C8H4Br2O2 (C2/c): theory against experiment

Volume. Calculations give 12.67 Å³/atom with r²SCAN+rVV10, 12.76 Å³/atom with rVV10, 12.77 Å³/atom with SevenNet-0+D3(BJ) (machine-learned potential), 12.92 Å³/atom with r²SCAN+D3(BJ) and 11.54 Å³/atom with LDA. In the lab it is 13.29 Å³/atom (200 K, diffraction).